Simulation summary

MnPa2Se6 (space group #14); r2SCAN meta-GGA; mean atomic volume 23.9 Å³ per atom
RbDyGeBr6 (space group #149); r2SCAN+rVV10; mean atomic volume 36.3 Å³ per atom
CaPd2Pt3 (space group #191); r2SCAN meta-GGA; mean atomic volume 18.0 Å³ per atom
K2PmYO4 (space group #10); r2SCAN meta-GGA; mean atomic volume 16.7 Å³ per atom
Ni2(TeO3)Cl2 (space group #11); r2SCAN+U+rVV10; mean atomic volume 16.1 Å³ per atom
TiO2 (space group #60); r2SCAN meta-GGA; mean atomic volume 10.3 Å³ per atom; vs experimental value: TiO2 (P42/mnm): volume 10.39 Å³/atom (300 K, diffraction)
SrAu9Zn2 (space group #141); r2SCAN meta-GGA; mean atomic volume 18.9 Å³ per atom
RbAcS2 (space group #166); r2SCAN+rVV10; mean atomic volume 32.5 Å³ per atom
Sc3RhPtGa3Ge (space group P-6); r2SCAN meta-GGA; mean atomic volume 17.3 Å³ per atom
Ba3Sr(C2O4)4 (space group #1); r2SCAN meta-GGA; mean atomic volume 14.7 Å³ per atom
VCoRhGe (space group #119); r2SCAN meta-GGA; mean atomic volume 12.7 Å³ per atom
C17H15NO5 (space group P-1); r2SCAN+rVV10; mean atomic volume 9.2 Å³ per atom
Ta6Fe5Ni (space group #71); r2SCAN meta-GGA; mean atomic volume 14.4 Å³ per atom
Sr2ZrOsO6 (space group #12); r2SCAN meta-GGA; mean atomic volume 13.1 Å³ per atom
C8H24O12Si8 (space group #148); r2SCAN+rVV10; mean atomic volume 10.5 Å³ per atom
Pd6PtCu2 (space group #136); r2SCAN meta-GGA; mean atomic volume 14.3 Å³ per atom
CrCoNi3 (space group #11); r2SCAN meta-GGA; mean atomic volume 11.0 Å³ per atom
PtGa2Al8 (space group #12); r2SCAN meta-GGA; mean atomic volume 17.2 Å³ per atom
MoCuAl2 (space group #123); r2SCAN meta-GGA; mean atomic volume 14.0 Å³ per atom
BaAg2Al3 (space group #191); r2SCAN meta-GGA; mean atomic volume 21.5 Å³ per atom
Rb2NbNiS4 (space group #70); r2SCAN+rVV10; mean atomic volume 27.2 Å³ per atom
Fr2AuBr7 (space group #139); r2SCAN+rVV10; mean atomic volume 36.3 Å³ per atom
K2SrGeO4 (space group I-4); r2SCAN meta-GGA; mean atomic volume 18.5 Å³ per atom
Sr3Fe2RhO9 (space group #164); r2SCAN+U; mean atomic volume 12.2 Å³ per atom